Computed values

Within PBEsol, ordered LiBa0.5Sr0.5Sb (P-3m1, trigonal) (remark: doubtful) is found to have a one-third of the trace of the high-frequency dielectric tensor of 10.56 and a directionally averaged long-wavelength refractive index of 3.249. Within r²SCAN, NiPtCu8 (P4/m, tetragonal) is found to have an E_form of -0.04 eV per atom. Within PET-OMAD-S (machine-learned potential), ordered Ga0.5Al0.5As0.5Sb0.5 (P3m1, trigonal) is found to have a bulk elastic modulus of 55 GPa. cubic ZrC (-1% uniaxial strain along [111]) was studied in HSE06 (remark: without LO-TO splitting), where its highest-frequency Γ mode without LO–TO splitting equals 419 1/cm. In experiments on unstrained ZrC (Fm-3m), the zone-centre TO phonon is 13 THz (zone-centre optical mode, TO and LO not distinguished). Al6P5As (P3m1, trigonal) was studied in PBEsol, where its static relative permittivity equals 10.7. Within PBEsol, Mn3Pt (Pm-3m) is found to have a magnetic moment per atom of 0.47 μB/atom. Cd4Hg2Se4TeS (Cm, monoclinic) was studied in PET-MAD-S 1.6 (machine-learned potential) (remark: without LO-TO splitting), where its highest-frequency Γ mode without LO–TO splitting equals 250 1/cm. Within PET-OMAD-S (machine-learned potential), RbBaAs (F-43m, cubic) is found to have a lowest zone-center optical phonon frequency (negative if imaginary) of 90.47 1/cm. Within r²SCAN, Cu2MnSiSe4 (I-42m) (+0.8% biaxial strain in the (001) plane) is found to have a V/N of 21.8 A^3/atom. Within MS-B86bl, ZrTi2Se3H3I3 (Cm, monoclinic) (remark: doubtful: it includes the strain energy of another functional's geometry) is found to have a ΔE_mix vs. R3m ZrSeHI and R3m TiSeHI of 9.695 meV/atom. Within rigid-ion Morse (force field), Ba2Sc2O5 (P4/mmm, tetragonal) (at 9 GPa) is found to have a lowest zone-center optical phonon frequency (negative if imaginary) of 92.38 1/cm. Y2BiO2 (I4/mmm, tetragonal) (+1.2% biaxial strain in the (100) plane) was studied in r²SCAN, where its lowest zone-center optical phonon frequency (negative if imaginary) equals 54.19 1/cm. SiCl4 (I-42m, tetragonal) was studied in HSE06+D3 (remark: without LO-TO splitting), where its highest-frequency Γ mode without LO–TO splitting equals 600 1/cm. Within LDA, PtAl4Si (R-3m, rhombohedral) is found to have a density of states within about 0.2 eV of the Fermi energy of 0.301 states/eV per atom. Within PBEsol, α-PbO2-type GeO2 (-0.75% biaxial strain in the (001) plane) is found to have a lowest zone-center optical phonon frequency (negative if imaginary) of 192.3 1/cm, a one-third of the trace of the high-frequency dielectric tensor of 4.543 and a directionally averaged long-wavelength refractive index of 2.131. In experiments on unstrained GeO2 (P42/mnm), the electronic permittivity is 4.4 (along c). In experiments on unstrained GeO2 (quartz, P3121), the refractive index is 1.735. Within r²SCAN, HfPtZn2 (Fm-3m, cubic) is found to have a density of states within about 0.2 eV of the Fermi energy of 0.323 states/eV per atom, a ⟨v_F⟩ of 4.586 10⁵ m/s, an unscreened plasma energy averaged over polarisation directions of 3.747 eV and a ρ × λ (directional average) of 19.55 10⁻¹⁶ Ω m².